Simulation summary

With rVV10, we obtain for Ni2MnIn [Fm-3m] a magnetic moment of 1.0 μB per atom. As measured, it has a saturation moment per atom of 1.1 μB (powder, ground-state spontaneous magnetisation).
With HSE06+D3, we obtain for γ-CuCl an incompressibility of 55 GPa. When it is measured, the bulk modulus is 38.1 GPa (powder, high-pressure neutron diffraction).
With BLYP, we obtain for CaTi2O4-type MgCr2O4 a single-crystal elastic constant C33 of 326 GPa, a single-crystal elastic constant C44 of 112 GPa and a single-crystal elastic constant C66 of 85.6 GPa.
Calculations on NbF5 [C2/m] with r²SCAN+D4 yield a unit-cell edge length a of 9.482 Å, a lattice constant b of 14.311 Å, a unit-cell parameter c of 4.955 Å and a unit-cell angle β of 98.10 deg. As measured, it has a = 9.627, b = 14.456, c = 5.128 Å (293 K, powder XRD, on the paper's own axes).
Calculations on spinel Yb2CdS4 with PBE yield a V/N of 25 A^3/atom. Experiment gives it a volume of 24.24 Å³/atom (diffraction).
Calculations on NaCl-type YbS with r2SCAN yield a single-crystal elastic constant C33 of 182 GPa, a single-crystal elastic constant C44 of 42.3 GPa and a single-crystal elastic constant C66 of 42.3 GPa.
With PBE, we obtain for La5Si3 [I4/mcm] a magnetic moment of 0.0 μB per atom.
Calculations on CsCl-type ScPd with r²SCAN+D4 yield a V/N of 18 A^3/atom. As measured, it has a volume of 17.69 Å³/atom (diffraction).